Computed values

Crystal, Symmetry, Method, Result, expt.
lanthanum aluminate (LaAlO₃), I4/mcm, MACE-MPA-0 (machine-learned potential), volume 11.2 Å³ per atom, LaAlO3 (Pm-3m): volume 11.11 Å³/atom (diffraction)
InTlAg₂I₄, I422, GGA-PBEsol, longitudinal speed of sound in a polycrystal 2.285 km/s; transverse speed of sound in a polycrystal 1.154 km/s; elastic Debye temperature 121.9 K, -